DFT results

Crystal & Symmetry & Case & measured & Functional & Remark & Result \\
\hline
Se$_{3}$SrZr & Pnma & ε_[001] = +0.5%, uniaxial & - & MACE-MPA-0 (machine-learned potential) & - & volume 27 A^3/atom \\
AgFeGa$_{2}$Pt$_{4}$ & P4/mmm & - & - & DFT (PBEsol) & not the ground state & electronic DOS in a window of about ±0.2 eV centered on the Fermi energy 0.673 states/eV per atom; spin polarisation of the electronic states near the Fermi level -62.85 %; maximum atom-resolved spin moment 2.992 μB; magnetocrystalline anisotropy energy (MAE, easy axis positive) -0.556 meV per atom; MAE density (easy axis if positive) -6.114 MJ/m³; orbital contribution to the magnetic moment of the most magnetic element 0.085 μB \\
ordered In$_{0.6}$Al$_{0.4}$P & R3m & biaxial ε$_{∥}$ = -1%, (11$\bar{2}$0) plane & In0.6Al0.4P (alloy, P63mc): band gap = 2.23 eV (nanostructure, 300 K, photoluminescence) & GW (G₀W₀@PBEsol) & - & calculated VBM–CBM gap 1.5 eV \\
LaNi$_{2}$Ru$_{3}$ & P6/mmm & - & - & MACE-MPA-0 (machine-learned potential) & - & G$_{H}$ 44.83 GPa; Young's modulus (Voigt–Reuss–Hill average) 121.5 GPa; elastic constant C$_{11}$ 174.2 GPa; elastic constant C$_{12}$ 117.2 GPa; elastic constant C$_{13}$ 107.0 GPa; elastic constant C$_{33}$ 261.5 GPa \\
Lu2SnSe & R-3m & - & - & DFT (PBEsol) & - & K$_{0}$ 67 GPa \\
Sc2SeTe2 & R-3m & - & - & r2SCAN+rVV10 & - & G$_{H}$ 22.42 GPa; Young's modulus (Voigt–Reuss–Hill average) 54.72 GPa; elastic constant C$_{11}$ 88.55 GPa; elastic constant C$_{12}$ 20.86 GPa; elastic constant C$_{13}$ 12.17 GPa \\
Ag$_{3}$La$_{4}$Pd & Pmm2 & biaxial ε$_{∥}$ = +1.5%, (001) plane & - & SevenNet-l3i5 (machine-learned potential) & - & energy relative to the unstrained structure 1.664 meV per atom; mean biaxial stress (tension positive) 0.628 GPa \\
AgBiCu$_{2}$F$_{8}$ & I$\bar{4}$ & ε_[110] = -3.6%, uniaxial & - & DFT (r2SCAN) & - & calculated VBM–CBM gap 0.0 eV \\